First-principles data

Q: What does LDA give for Sc3Zr3Ru3CuPt2 (space group #44)?
A: The computed band gap is 0.0 eV.

Q: What does PET-MAD-S 1.6 (machine-learned potential) give for SrHgSn (space group #186) (-2% uniaxial strain along [0001]) (remark: without LO-TO splitting)?
A: The highest zone-center phonon frequency is 138 cm⁻¹.

Q: What does LDA give for ordered YHf0.5Ti1.5Ir2 (space group #21)?
A: The volume is 19 Å³ per atom.

Q: What does r2SCAN give for chalcopyrite AGS (-1.5% uniaxial strain along [001])?
A: The mean transverse strain is 0.590 %.

Task: estimate the PBEsol result for Cs2PbCl2I2 (space group I4/mmm).
Answer: lowest optical phonon at the zone centre (negative if imaginary) 23.79 cm⁻¹

Task: estimate the TPSS result for MgTaRuIr (space group F-43m).
Answer: volume 15 Å³ per atom

Q: What does rVV10 give for aluminum trichloride (space group #148) (at 6 GPa)?
A: The lowest optical phonon at the zone centre (negative if imaginary) is 136.2 cm⁻¹.

Task: estimate the HSEsol result for TiNb2Sb (space group #131).
Answer: computed band gap 0.0 eV

Task: estimate the mTASK result for LiHfIrGe (space group #216).
Answer: hole mass (harmonic mean over directions) 0.592 m_e

When MnCo2Ge (Fm-3m) is measured, the ordered moment is 3.25 μB (for Mn, XMCD).
Q: What does OFR2 give for MnCo2Ge (space group Fm-3m)?
A: The density of states within about 0.2 eV of the Fermi level is 0.317 states/eV per atom, the mean Fermi velocity is 5.133 10⁵ m/s, the spin polarisation near the Fermi level is 97.56 % and the largest spin moment on one atom is 3.077 μB.

Task: estimate the PET-OMat-S+D3(BJ) (machine-learned potential) result for Ba2Sr2SbBr5 (space group #71).
Answer: elastic Debye temperature 158.6 K

Q: What does PET-OMat-S (machine-learned potential) give for FePt2Ni (space group P4/mmm) (-0.5% biaxial strain in the (001) plane)?
A: The lowest optical phonon at the zone centre (negative if imaginary) is 95.56 cm⁻¹.

Q: What does HISS give for Rh3Pt (space group #65) (remark: doubtful: it includes the strain energy of another functional's geometry)?
A: The energy relative to the I4/mmm structure is 15.51 meV/atom.

Task: estimate the HSE06 result for wurtzite magnesium telluride (remark: without LO-TO splitting).
Answer: highest zone-center phonon frequency 264 cm⁻¹

Q: What does PET-MAD-S 1.6 (machine-learned potential) give for Na2LiVS2Se2 (space group #3)?
A: The shear modulus (Hill average) is 3.71 GPa, the Young's modulus (Hill average) is 9.81 GPa, the highest zone-centre vibration of the computed cell is 501.8 cm⁻¹, the energy of mixing from Li3VS2Se2 and Na3VS2Se2 in the Cmm2 structure is -2.877 meV/atom, the Poisson's ratio (Hill average) is 0.320 and the longitudinal speed of sound in a polycrystal is 2.700 km/s.

Task: estimate the PBEsol result for SrCa2O3 (space group Immm).
Answer: mean electron effective mass 0.38 electron masses

Q: What does r2SCAN give for ordered CdS0.5Te0.5 (space group #115) (+1.2% uniaxial strain along [100])?
A: The computed band gap is 0.9 eV.

Task: estimate the SCAN+rVV10 result for CsRb2InBr2Cl2 (space group #10).
Answer: formation energy -1.8 eV per atom

Task: estimate the r2SCAN result for Ga2NAs (space group #156) (+1.5% biaxial strain in the (11-20) plane, other dimensions held).
Answer: energy relative to the unstrained cell 5.136 meV/atom and mean in-plane stress, positive in tension 3.343 GPa

Task: estimate the WC result for hexagonal titanium diboride (-2.25% uniaxial strain along [11-20]).
Answer: density of states within about 0.2 eV of the Fermi level 0.134 states/eV per atom

Task: estimate the r2SCAN result for Cu6S2Se (space group #139) (remark: without LO-TO splitting).
Answer: highest zone-center phonon frequency 274 cm⁻¹

Task: estimate the PBEsol result for barium metaniobate (space group #12) (remark: without LO-TO splitting).
Answer: highest zone-center phonon frequency 835 cm⁻¹

Task: estimate the Stillinger-Weber (force field) result for ordered HgS0.8Te0.2 (space group #119).
Answer: volume 27 Å³ per atom

Task: estimate the PBEsol+U result for Cd6TiO8 (space group #225).
Answer: volume 13 Å³ per atom